Computed values

With r2SCAN+D3(BJ), we obtain for InGaS2 (R3m) a calculated direct gap Eg,dir of 1.361 eV.
With SevenNet-l3i5+D3(BJ) (machine-learned potential), we obtain for ordered InGa0.5Al0.5O3 (No. 8) (-1% biaxial strain in the (001) plane) a strain energy of 1.796 meV/atom and an average of the two in-plane principal stresses (tension taken as positive) of -2.435 GPa.
With DFT (PBEsol), we obtain for CoAuSn8 (No. 21) an electronic density of states near the Fermi level (within about 0.2 eV) of 0.389 states/eV per atom.
With DFT (PBEsol), we obtain for Ce (cerium metal) (No. 194) (remark: doubtful) an electronic density of states near the Fermi level (within about 0.2 eV) of 2.655 states/eV per atom and a mean Fermi velocity ⟨vF⟩ of 2.663 10⁵ m/s.
Calculations on Al2AsBi (R3m) (on the lattice of Al2AsSb) with DFT (PBEsol) yield an average nearest-neighbor distance of 2.506 angstrom and an average distance from the Bi site to its 4 nearest neighbors of 2.648 angstrom.
Calculations on Ge7Si3 (R3m) (-0.5% biaxial strain in the (11-20) plane) with GFN1-xTB (tight binding) yield a calculated direct gap Eg,dir of 0.601 eV.
With DFT (PBEsol), we obtain for wurtzite aluminium arsenide (on the lattice of GaAs) a lowest optical-branch frequency at the BZ center (negative for an imaginary mode) of 65.86 1/cm.
With PBEsol+U, we obtain for Hf2TaTiO8 (No. 115) a magnetic moment per atom of 0.1 μ_B/atom.
With r2SCAN meta-GGA, we obtain for VReTe4 (No. 187) (at 0.5 GPa) a magnetic moment per atom of 0.3 μ_B/atom.
Calculations on TaNb3P4 (C2) (+1.5% uniaxial strain along [100]) with r2SCAN meta-GGA yield a volume of 16 Å3/atom.
With rev-vdW-DF2, we obtain for CrSeTe (No. 156) a magnetic moment per atom of 0.8 μ_B/atom.
Calculations on Pd5Hg (No. 156) (on the lattice of Ag5Hg) with DFT (PBE) yield an average nearest-neighbor distance of 2.926 angstrom and an average distance from the Pd site to its 12 nearest neighbors of 2.975 angstrom.
Calculations on Ti3Hf2C2N3 (No. 160) (-2.4% biaxial strain in the (0001) plane) with PET-OMat-S (machine-learned potential) yield a strain energy of 21.55 meV/atom and an average of the two in-plane principal stresses (tension taken as positive) of -13.69 GPa.
With SevenNet-l3i5 (machine-learned potential), we obtain for SnO (stannous oxide) (No. 64) (remark: doubtful: it includes the strain energy of another functional's geometry) an E_form of -1.2 eV/atom. Experimentally, SnO (P4/nmm) has a formation enthalpy of -285.8 kJ/mol (298 K, Barin thermochemical tables).
With MACE-MPA-0 (machine-learned potential), we obtain for ordered AlP0.25Sb0.5As0.25 (No. 6) a lowest optical-branch frequency at the BZ center (negative for an imaginary mode) of 64.30 1/cm.
With DFT (PBEsol), we obtain for Ge2Si (C2/m) a shortest Si–neighbor distance in the first coordination shell of 2.350 angstrom and a maximum distance from Si to its first-shell neighbors of 2.413 angstrom.
Calculations on YScIn4N6 (No. 8) with mBJ (remark: doubtful) yield a mh* (harmonic average over directions) of 2.109 m0.
With HSE06 hybrid DFT, we obtain for ordered AlP0.25As0.75 (No. 38) (+1.5% biaxial strain in the (001) plane) a calculated direct gap Eg,dir of 1.985 eV.
With r2SCAN meta-GGA, we obtain for BaAl4 (No. 139) (at 2 GPa) an electronic density of states near the Fermi level (within about 0.2 eV) of 0.243 states/eV per atom.
With DFT (PBEsol), we obtain for a sheet of Cu2SeTe an average nearest-neighbor distance of 2.428 angstrom, a vertical distance between the top and bottom atoms of 3.771 angstrom, a cell parameter a of 3.724 angstrom and an average distance from the Cu site to its 7 nearest neighbors of 2.514 angstrom.
With AM05+U, we obtain for EuBi3 (No. 123) (-1.5% biaxial strain in the (001) plane) a magnetic moment per atom of 0.0 μ_B/atom.
With MACE-MPA-0 (machine-learned potential), we obtain for Cs4BiSbCl12 (No. 164) a polycrystalline shear modulus in the Voigt-Reuss-Hill approximation of 3.04 GPa, an aggregate Young's modulus Y (VRH) of 7.72 GPa, a second-order elastic constant C11 of 12.12 GPa, a second-order elastic constant C12 of 2.15 GPa, a second-order elastic constant C13 of 3.11 GPa and a second-order elastic constant C33 of 9.47 GPa.
With GW (G0W0@PBE), we obtain for KNa2CuO2 (No. 107) a calculated bandgap of 3.4 eV.
Calculations on ordered Ta0.75Nb0.25C (No. 12) (+1% biaxial strain in the (001) plane) with DFT (PBEsol) yield an electronic density of states near the Fermi level (within about 0.2 eV) of 0.339 states/eV per atom, a strain energy of 4.815 meV/atom and an average of the two in-plane principal stresses (tension taken as positive) of 6.974 GPa.
With optB88-vdW, we obtain for Si3P4 (No. 176) (at 4 GPa) a volume of 21 Å3/atom.
Calculations on ordered Si0.5Ge0.5 (No. 119) with PBEsol+SOC yield an electronic density of states near the Fermi level (within about 0.2 eV) of 0.377 states/eV per atom and a mean Fermi velocity ⟨vF⟩ of 13.30 10⁵ m/s.
Calculations on YNbO4 (yttrium orthoniobate) (No. 13) with r2SCAN meta-GGA (remark: doubtful: it includes the strain energy of another functional's geometry) yield an E_form of -3.5 eV/atom.
With DFT (PBEsol), we obtain for Ca2HfVO6 (No. 123) a crystallographic density Dx of 5.528 g/cc, an average nearest-neighbor distance of 2.071 angstrom, a cell parameter a of 3.953 angstrom, a unit-cell edge length c of 7.797 angstrom and an average distance from the Hf site to its 6 nearest neighbors of 2.004 angstrom.
With PBE+D3(BJ), we obtain for rock salt cadmium(II) oxide a crystallographic density Dx of 7.997 g/cc, an average nearest-neighbor distance of 2.371 angstrom, a cell parameter a of 4.742 angstrom and an average distance from the Cd site to its 2 nearest neighbors of 2.371 angstrom. In experiments on it, the density is 8.15 g/cm³ (293 K, crystalline) and a = 4.695 Å (cubic).
With DFT (PBEsol), we obtain for CuAlOS (No. 160) a crystallographic density Dx of 4.696 g/cc, an average nearest-neighbor distance of 2.139 angstrom, a cell parameter a of 3.155 angstrom, a unit-cell edge length c of 17.05 angstrom and an average distance from the Al site to its 3 nearest neighbors of 1.977 angstrom.
Calculations on ZrMoN2 (P-3m1) with MACE-MPA-0 (machine-learned potential) yield a polycrystalline shear modulus in the Voigt-Reuss-Hill approximation of 110.0 GPa, an aggregate Young's modulus Y (VRH) of 291.2 GPa, a second-order elastic constant C11 of 376.3 GPa, a second-order elastic constant C12 of 178.9 GPa, a second-order elastic constant C13 of 224.7 GPa and a second-order elastic constant C33 of 501.2 GPa.
With DFT (PBE), we obtain for In2GaAlN4 (P3m1) (+1.5% biaxial strain in the (11-20) plane) a volume of 14 Å3/atom.